Calculated properties

We ran GGA-PBEsol on RhNiCu (P4mm) and found that its calculated electronic band gap is 0.00 eV.

When MgCdZn<sub>3</sub>O<sub>5</sub> (Imm2) is calculated with HLE17, the calculated electronic band gap is 2.06 eV.

When TiSi3C4 (P-4m2) is calculated with evGW@r²SCAN, the calculated electronic band gap is 1.76 eV.

When IrAgZn<sub>4</sub>Si<sub>2</sub> (P-6m2) (on the lattice of IrRhZn4Si2) is calculated with vdW-DF-cx, the calculated electronic band gap is 0.00 eV.

Measurements on SrCuSeF (P4/nmm) find an optical gap of 2.8 eV (at an unstated temperature, by optical transmission, on a film). When SrCuSeF (P4/nmm) (+1% uniaxial strain along [110]) is calculated with HSE, the calculated electronic band gap is 2.40 eV.

We ran HSE on NaLiCs<sub>2</sub>S<sub>2</sub> (C2/m) and found that its calculated electronic band gap is 2.98 eV.

Measurements on InP (P63mc) find a band gap of 1.42 eV (nanostructure, 300 K, photoluminescence). We ran DFT-LDA on WZ InP (+1% uniaxial strain along [1-100]) and found that its calculated electronic band gap is 0.40 eV.

Experiment gives SiO2 (phase not stated) a band gap of 9.0 eV (300 K). When SiO<sub>2</sub> (Pnma) is calculated with GW (G0W0@PBEsol), the calculated electronic band gap is 8.27 eV.

When ZrGe2 (oC12 (ZrSi2), Cmcm) is measured, the band gap is 0 eV (a metal, no gap). We ran r²SCAN+SOC on ZrGe<sub>2</sub> (P6<sub>2</sub>22) and found that its calculated electronic band gap is 0.00 eV.

When Ta<sub>3</sub>Al<sub>5</sub> (Cmmm) is calculated with GAM, the calculated electronic band gap is 0.00 eV.

We ran SCAN on BeZn<sub>2</sub>Se<sub>2</sub>Te (P3m1) and found that its calculated electronic band gap is 1.78 eV.

When InGa3NSb3 (Cm) is calculated with HSE, the calculated electronic band gap is 0.00 eV.

We ran HISS on SrO<sub>2</sub> (Immm) and found that its calculated electronic band gap is 5.41 eV.

When TaVPd2Al2 (P-4m2) is calculated with r²SCAN (remark: doubtful: the gap is so narrow that the bands may be crossed or inverted), the calculated electronic band gap is 0.04 eV.

When LuAuSSe (R-3m) (on the lattice of LuAgSSe) is calculated with r²SCAN+D4, the calculated electronic band gap is 1.12 eV.

When BeCuAgGeS<sub>4</sub> (I-4) (on the lattice of BeCuAgGeSe4) is calculated with r²SCAN, the calculated electronic band gap is 0.39 eV.

When Sc<sub>3</sub>Ga<sub>2</sub>Al<sub>2</sub>N<sub>7</sub> (R-3m) is calculated with TASK, the calculated electronic band gap is 1.25 eV.

When Ga<sub>4</sub>AlBSb<sub>6</sub> (P3m1) is calculated with HSE (remark: doubtful), the calculated electronic band gap is 0.19 eV.

We ran TM on Ba<sub>3</sub>AlO (Pm-3m) (on the lattice of Ca3AlO) and found that its calculated electronic band gap is 0.00 eV.

As measured, Ga2AlN3 (alloy, P63mc) has a band gap of 4.09 eV (film, photoluminescence peak). We ran HSE on Ga<sub>2</sub>AlN<sub>3</sub> (Imm2) (+2% biaxial strain in the (001) plane, other dimensions held) and found that its calculated electronic band gap is 3.48 eV.

Experiment gives unstrained TiAl3 (phase not stated) a band gap of 0 eV (metallic, no gap). We ran HSE on L12 TiAl<sub>3</sub> (Pm-3m) (+1.5% shear strain between [110] and [001]) and found that its calculated electronic band gap is 0.00 eV.

We ran r²SCAN on VPt3 (Pm-3m) (+3% uniaxial strain along [001]) and found that its calculated electronic band gap is 0.00 eV.

When Y6SbAs3Se2 (C2) is calculated with HSE, the calculated electronic band gap is 0.00 eV.

We ran GGA-PBEsol on PbNi<sub>2</sub>Sn<sub>2</sub>O<sub>7</sub> (I4/mmm) (on the lattice of BaNi2Sn2O7) and found that its calculated electronic band gap is 0.00 eV.